First-principles data

With DFT-LDA, we obtain for fluorite-type SiO2 [Fm-3m] a volume per atom of 7.8 Å^3/atom. In the lab, SiO2 (P3221) shows a volume of 12.58 Å³/atom (298 K, diffraction).